Calculated properties

When a Eu_Sr center in SrHfP₂ [R3̄m, No. 166] (substitution level 1/7) is calculated with PBEsol, the density of states within about 0.4 eV of the Fermi energy is 0.336 states/eV per atom, the spin polarization near EF is 49.22 %, the net spin magnetic moment per cell is 6.743 μB and the maximum local spin moment is 6.546 μB.

When a (110) surface slab of NiCuAl (thickness ≈ 12 Å, Ga substituted for the outermost Al) is calculated with PBEsol, the mean nearest-neighbor separation is 2.424 Å, the thickness between the outermost atoms is 10.60 Å and the distance from a substituted site to the nearest host atom in the film is 2.434 Å.

We ran PBE0@PBE on a sheet of In5GaTe3Se3 [Cm] (1 layer) and found that its computed minimum direct energy gap is 2.904 eV.

When ordered ZrGe₀.₅Si₁.₅N₄ [Pm, No. 6] is calculated with PBE, the electron effective mass m* is 0.60 m_0.

We ran MACE-MPA-0 (machine-learned potential) on the Mo(111) surface [Im3̄m, No. 229] (7.2 Å thick) and found that its surface energy σ is 3.25 J/m². When Mo (Im-3m) is measured, the mean surface energy is 3 J/m².

We ran r2SCAN on a free-standing 2D crystal of ordered InSe₀.₅S₀.₅ and found that its computed largest energy gap near the Fermi level is 2.045 eV and its computed HOMO-LUMO energy gap ΔEHL is 2.045 eV.

When the (111) surface of Mn3Ge [Pm-3m] (6.2 Å film) is calculated with PBEsol (remark: doubtful), the magnetic moment per atom is 1.29 Bohr magnetons per atom.

When the InBi(110) surface [F4̄3m, No. 216] (4.8 Å thick) is calculated with MACE-MPA-0 (machine-learned potential), the surface energy σ is 0.24 J/m².

When Bi substituting for Se (site 2 of 3) in NbWSSe3 [P3m1] (16.7% Bi) is calculated with MS2 (remark: doubtful), the density of states within about 0.4 eV of the Fermi energy is 0.514 states/eV per atom.

We ran HSE06 on W2S3Se [P3m1] and found that its computed largest energy gap near the Fermi level is 1.406 eV and its computed HOMO-LUMO energy gap ΔEHL is 1.406 eV.

We ran HSE06@PBE on the (10-10) surface of 2H-AuAlO2 [P63/mmc] (12.7 Å film) and found that its computed bandgap energy is 1.16 eV.

We ran PBE on ordered Mg₀.₅Zn₀.₅Sn₀.₅Si₀.₅N₂ [I4̄, No. 82] and found that its enthalpy of mixing ΔH_mix from the I4̄ end members Mg₂SnSiN₄ and Zn₂SnSiN₄ is -5.414 meV/atom.